Simulation summary

pyrite-type MgO2
functional: r²SCAN+rVV10
magnetic moment: 0.00 Bohr magnetons per atom

T′-phase Pr2CuO4(103) surface
functional: r²SCAN+U+rVV10
remark: 4f levels left out
ionization potential: 5.62 eV

CeHfN2 in R-3m
functional: r²SCAN
remark: the magnetic order is undecided
site magnetic moment (max.): 0.31 Bohr magnetons
saturation magnetization: 0.00 T
magnitude of the spin polarization at the Fermi level: 0.00 %
energy of the lowest non-ferromagnetic order relative to the ferromagnetic state: -3 meV per magnetic atom

AgAuZn2 in Fm-3m, (110) surface
functional: r²SCAN
surface energy σ: 0.95 J/m2

Ba3SrZrW3O6N6 in Cc
functional: r²SCAN+rVV10
magnetic moment: 0.00 Bohr magnetons per atom

HgZnBeTe3 in Pmn21
functional: r²SCAN+rVV10
G-modulus: 24 GPa
elastic modulus (E): 62 GPa

MoGeSi(001) surface in P4/nmm
functional: RPBE
remark: on (001), next to Ge
activation barrier E_a for dissociating gaseous H2 on the surface, calculated with the RPBE functional: 0.91 eV
RPBE energy of the H2 dissociation transition state relative to the gas-phase molecule and clean surface: 0.91 eV
final-state energy E_FS for H2 dissociation (adjacent fragments, RPBE): 0.11 eV

Li2Mg2Hg3Al2S9 in Cm
functional: r²SCAN+rVV10
B_0: 54 GPa

TlV3O8 in P21/m
functional: r²SCAN+rVV10
atomic volume: 13.1 Å^3/atom
observed: volume 13.55 Å³/atom (diffraction)

HfGe7Si4Se24 in P1
functional: r²SCAN+rVV10
calculated density: 4.62 g/cc
decomposition energy (negative if stable): 44 meV per atom
atomisation energy per atom: 3.74 eV/atom

YWN3 in C2/c, (110) surface
functional: r²SCAN
remark: perhaps lowered by a distortion
surface energy σ: 1.36 J/m2

CsCa3BiTi3Ta2O16 in P-1
functional: r²SCAN
Wulff-averaged surface energy: 0.56 J/m2
Wulff area fraction of the main facet family: 65 %
equilibrium morphology flatness: 3.5
crystal elongation from the Wulff construction: 1.03
sphericity of the Wulff shape: 0.69
formation energy at a particle size of 5 nm: -3.011 eV/atom

Ca3EuSe2S2 in I4/mmm, face: (0 0 1)
functional: r²SCAN+rVV10
remark: 100% if the elements aren't told apart
Wulff area fraction of the main facet family: 66 %

LiMg7B16 in P6/mmm, dilute Li solute
functional: r²SCAN
solution energy E_sol of the solute: 0.17 eV
dissolution energy per dopant atom at saturation: 0.67 eV
change in supercell volume induced by a single dopant atom: -1.9 Å^3
solute-vacancy binding energy: 0.05 eV

LiMgBN2 in I-4m2
functional: r²SCAN+rVV10
calculated density: 1.86 g/cc
decomposition energy (negative if stable): -1 meV per atom
atomisation energy per atom: 4.96 eV/atom
observed: LiMgBN2 (tetragonal): density 1.81 g/cm³ (X-ray density)

Na2ZnSiO4 in Pc
functional: DD-r²SCANH with spin-orbit coupling
difference between the lowest direct and fundamental band gaps (E_dir − E_g) in DD-r2SCANH: 0.17 eV

Tl2BaCa6Sn2As2Se7 in P-3m1
functional: HSE06
calculated min. direct gap: 0.98 eV

ZnBeSe2 in Pmc21
functional: HSEsol
calculated min. direct gap: 3.28 eV
calculated band gap in the presence of spin-orbit coupling: 3.20 eV
calculated density: 4.97 g/cc
decomposition energy (negative if stable): 31 meV per atom

ScGeV2N2 in P63/mmc
functional: r²SCAN
calculated band gap E_g: 0.00 eV

Sr4CaO5 in C2/m
functional: r²SCAN+U, scaled to measurement
Mn²⁺ luminescence energy from r2SCAN+U: 2.11 eV

Li4BaCa2Si2N6 in C2/m
functional: r²SCAN
G-modulus: 65 GPa
elastic modulus (E): 159 GPa

Na2CaMn2GeV2O12 in I41/acd
functional: r²SCAN
site magnetic moment (max.): 3.26 Bohr magnetons
saturation magnetization: 0.00 T
energy of the lowest non-ferromagnetic order relative to the ferromagnetic state: -4 meV per magnetic atom

SrAl2ThO6 in R32
functional: TASK
calculated E_g^dir − E_g (TASK): 0.06 eV

Rh2HfGa(100) surface in I4/mmm
functional: r²SCAN
surface energy σ: 2.15 J/m2